Simulation summary

| compound | symmetry | system | method | remark | result | expt. |
|---|---|---|---|---|---|---|
| BeZn₃SeTe₃ | R3m | - | GGA-PBEsol | - | bulk modulus K 55 GPa | - |
| La₂Mn₂O₃S₂ | I4/mmm | - | LDA | doubtful | directionally averaged hole effective mass (harmonic mean) 2.114 m_0 | - |
| Al₄CO₄ | Cmc2₁ | - | CHGNet 0.3.0 (machine-learned potential) | - | cell volume per atom 12.7 Å^3/atom | volume 12.46 Å³/atom (diffraction) |
| In₂Ga₃As₄P | Cm | - | HSE | - | cell volume per atom 24.5 Å^3/atom | - |
| TaAl₃ | Pm3̄m | - | SCAN | - | mean density of states in a window of roughly ±0.2 eV centred on EF 0.483 states/eV per atom; mean Fermi velocity ⟨vF⟩ 5.985 10⁵ m/s | - |
| Y₂ScIn₂ | Immm | - | GGA-PBEsol | - | cell volume per atom 26.6 Å^3/atom | - |
| PtAg₅ | Cmmm | - | GGA-PBEsol | without LO-TO splitting | highest-frequency Γ mode without LO–TO splitting 184 cm-1 | - |
| B3PAsSb | P3m1 | -1.5% biaxial strain in the (0001) plane | PET-MAD-S 1.6 (machine-learned potential) | - | energy relative to the unstrained structure 7.317 meV per atom; average in-plane stress (tensile positive) -5.598 GPa | - |
| Ni₂GaSb | P6̄m2 | on the lattice of Ni2SnSb | PBEsol+DMFT | - | long-time d-shell moment in the paramagnet (maximum over sites) 0.065 μ_B; maximum short-time (τ = 0) d-shell moment 1.000 μ_B; quasiparticle mass enhancement factor m*/mb 1.289 | - |
| NaLiAgP | F4̄3m | - | GGA-PBEsol | - | calculated energy gap 0.00 eV | - |
| Nb₄TeS | Imma | - | rVV10 | - | mean density of states in a window of roughly ±0.4 eV centred on EF 0.660 states/eV per atom; highest Γ-point phonon frequency of the simulation cell 299.7 cm-1; E_mix (ref. Nb₂Te and Nb₂S, both P4/nmm) -7.461 meV per atom | - |
| BaSnS₃ | C2/m | - | vdW-DF-cx | - | cell volume per atom 25.4 Å^3/atom | - |
| TaFePtPd | I4̄m2 | +2% biaxial strain in the (001) plane | LDA | - | mean density of states in a window of roughly ±0.2 eV centred on EF 1.078 states/eV per atom; mean Fermi velocity ⟨vF⟩ 2.685 10⁵ m/s; spin polarization near the Fermi level -58.87 %; max. atomic spin moment ms 1.614 μ_B; energy relative to the unstrained structure 9.654 meV per atom; average in-plane stress (tensile positive) 5.364 GPa | - |
| LaSc₃InN₅ | Imm2 | on the lattice of YSc3InN5 | HSE | - | calculated energy gap 1.05 eV | - |
| InYAl₄ | P3̄m1 | - | WC | doubtful: it includes the strain energy of another functional's geometry | formation energy per atom -0.23 eV atom⁻¹ | - |
| Ti₂AuC MAX phase | - | - | PET-OMAD-S (machine-learned potential) | without LO-TO splitting | highest-frequency Γ mode without LO–TO splitting 651 cm-1 | - |
| Heusler NbCo₂Al | - | +1.6% biaxial strain in the (001) plane | r2SCAN+SOC | - | magnetic moment 0.50 μB per atom | unstrained NbCo2Al (L2_1, Fm-3m): saturation moment per atom 0.338 μB |
| Mg2NiGa3 | Pmm2 | on the lattice of Mg2PdGa3 | rMS-RPBEl | - | mean density of states in a window of roughly ±0.2 eV centred on EF 0.365 states/eV per atom | - |
| AlW₂Mo₅ | I4/mmm | - | PET-OMat-S (machine-learned potential) | - | elastic stiffness constant C44 93.74 GPa; VRH Poisson's ratio 0.324; longitudinal acoustic velocity (polycrystalline average) 5.555 km s⁻¹; transverse wave speed cT in a polycrystalline solid 2.832 km s⁻¹; Debye temperature ΘD from the average sound velocity 376.8 K | - |
| AgInGa₄TeS₃Se₄ | Cm | - | SevenNet-0 (machine-learned potential) | - | G_VRH 13.32 GPa; Young's modulus (Voigt–Reuss–Hill average) 34.89 GPa; highest Γ-point phonon frequency of the simulation cell 269.6 cm-1; E_mix (ref. AgInGa₄S₄Se₄ and AgInGa₄Te₄Se₄, both P4̄2m) -0.823 meV per atom; VRH Poisson's ratio 0.310; longitudinal acoustic velocity (polycrystalline average) 3.189 km s⁻¹ | - |
| FrPtO₂ | Cmcm | - | HISS | - | mean density of states in a window of roughly ±0.4 eV centred on EF 0.373 states/eV per atom | - |
| Ti3Sn | Pm-3m | - | r²SCAN | - | mean density of states in a window of roughly ±0.4 eV centred on EF 1.350 states/eV per atom | - |
| Ta₂O₅ | Cmmm | started as Cmmm | r²SCAN | without LO-TO splitting | highest-frequency Γ mode without LO–TO splitting 859 cm-1 | - |
| Pd₅SnGe | P4/mmm | - | GGA-PBEsol | - | electron-phonon resistivity at 300 K 11.7 μΩ·cm | - |